At the PBE level, yttrium orthoniobate (space group Cmmm) shows a volume of 13 Å³/atom. When YNbO4 (C2/c) is measured, the volume is 12.36 Å³/atom (diffraction).
At the PBE level, lutetium nickel borocarbide (space group I4/mmm) shows a volume of 11 Å³/atom.
At the LDA level, Bi8Te9 (space group R-3m) shows a volume of 33 Å³/atom. In experiments on it, the volume is 34.02 Å³/atom (diffraction).
At the PBEsol level, B27 titanium monosilicide (+0.5% strain applied along the [010] axis) shows a volume of 15 Å³/atom.